Computed values

Compound, Symmetry, Case, Theory, Remark, Result, measured
pyrite-type CdS2, No. 205, "(001) surface plane, 15.7 Å film", PBE+rVV10L, doubtful: it includes the strain energy of another functional's geometry, surface energy 0.37 J/m2, -
AgBiS2, R-3m, -, PET-OMat-S (machine-learned potential), -, volume 22.6 Å³/atom, AgBiS2 (P-3m1): volume 22.79 Å³/atom (diffraction)
ordered GaSe0.5S0.5, No. 186, "S-site Cl, under -1.5% of biaxial strain in the (0001) plane, 12.5% Cl", PBE+D3(BJ), -, lattice constant a 3.625 Å; lattice constant c 15.93 Å; mean distance from the doped site to its 3 nearest neighbours 2.587 Å; change in volume per atom 0.382 %, -
VGeO4, Cmmm, "(010) surface, 6.4 Å film", DFT (PBE), -, surface energy 0.26 J/m2, -
PtCuAl, No. 46, "(010) surface plane, 13.1 Å film", DFT (PBE), -, density of states within about 0.2 eV of the Fermi level 0.328 states/eV per atom, -
Fe3NiI4Br4, -, isolated sheet, DFT-LDA, -, net magnetic moment 1.15 μB/atom, -
vacancy-ordered double perovskite cesium hexachlorotellurate(IV), -, -, r2SCAN+D4, -, calculated widest gap near the Fermi level 2.844 eV; calculated gap between filled and empty levels 2.844 eV, "optical gap 2.51 eV (powder, optical absorption edge)"
Cs4HFI2, No. 65, "F-site Cl, 1 in 4", PBE0, -, calculated widest gap near the Fermi level 4.665 eV; calculated gap between filled and empty levels 4.665 eV, -
AgAu, R-3m, "Cd substituting for Ag, 1 in 16", DFT (PBEsol), -, substitution energy -0.25 eV, -
InAlO3, No. 9, "(010) surface plane, 6.1 Å film", DFT (PBEsol), -, electron affinity 4.42 eV, -
SnGe2, P-3m1, -, SCAN, -, density of states within about 0.4 eV of the Fermi level 0.065 states/eV per atom, -
ε-iron monosilicide, -, "(001) surface plane, 11.0 Å film", SCAN, doubtful: it includes the strain energy of another functional's geometry, surface energy 2.86 J/m2, -
zinc blende boron monophosphide, -, "(110) surface plane, 11.2 Å film", WC, -, ionization energy 5.38 eV, -
ordered PdGe0.5Si0.5, No. 31, "(100) surface plane, 5.2 Å film", revPBE, doubtful: it includes the strain energy of another functional's geometry, surface energy 1.12 J/m2, -
alpha-stannous sulfide, No. 62, -, WC, -, calculated band gap 0.84 eV, "band gap 1.08 eV (300 K, optical absorption)"
SnSi3, R3m, "(11-20) surface, 8.1 Å film, hydrogen-capped", DFT (PBE), -, ionization energy 4.67 eV, -
InSb2S4Cl, C2/m, "sheet, 1 layer", DFT-LDA, -, electron affinity 4.78 eV, -
Cs3KPt2C4, P3m1, -, DFT (PBE), -, density 5.032 g/cm³; mean distance to the nearest neighbour 2.228 Å; lattice constant a 5.638 Å; lattice constant c 10.50 Å; mean distance from Cs to its 15 nearest neighbours 3.796 Å; mean distance from K to its 15 nearest neighbours 3.790 Å, -
BaSrZrRuO6, No. 8, -, DFT (PBE), -, net magnetic moment 0.20 μB/atom, -
L12 Fe3Ge, -, "(111) surface plane, 4.1 Å film", DFT (PBEsol), -, work function 4.82 eV, -
B3N2P, No. 8, -, DFT (PBE), -, formation energy -0.53 eV/atom, -
Hf2TaC3, No. 12, -, PET-OMAD-S (machine-learned potential), -, formation energy -0.96 eV/atom, -
ZrSSe, -, isolated sheet, r2SCAN meta-GGA, -, electron affinity 5.27 eV, -
W3MoSi8, Cmmm, "neutral W vacancy (site 2 of 2), 36-atom cell, from the pure elements", vdW-DF-C09, doubtful: it includes the strain energy of another functional's geometry, formation energy 3.27 eV, -